DFT results

When β-LiAsSe2 (atoms: as cut) is calculated with G0W0@r²SCAN, the calculated G₀W₀ gap is 0.96 eV. Measurements on LiAsSe2 (Cc) find an optical gap of 1.06 eV (at an unstated temperature).
When scheelite-type barium tungstate is calculated with G0W0@r²SCAN, the calculated G₀W₀ gap is 7.34 eV.
We ran G0W0@r²SCAN on Mg2Al2Po5 in P-3m1 and found that its calculated G₀W₀ gap is 0.45 eV.
We ran G0W0@r²SCAN on ZnSO4·H2O in C2/c, No. 15 and found that its calculated G₀W₀ gap is 8.18 eV.
When BiGa2S4 in P4/nnc, No. 126 is calculated with G0W0@r²SCAN, the calculated G₀W₀ gap is 3.66 eV.
We ran G0W0@r²SCAN on Sb2Te2S in Pnma, No. 62 and found that its calculated G₀W₀ gap is 0.68 eV.
When Pr3TaO4Br6 in P63/m, No. 176 is calculated with G0W0@r²SCAN (remark: 4f levels left out), the calculated G₀W₀ gap is 5.23 eV.
We ran G0W0@r²SCAN on CaBiO3 in P21/c and found that its calculated G₀W₀ gap is 1.80 eV.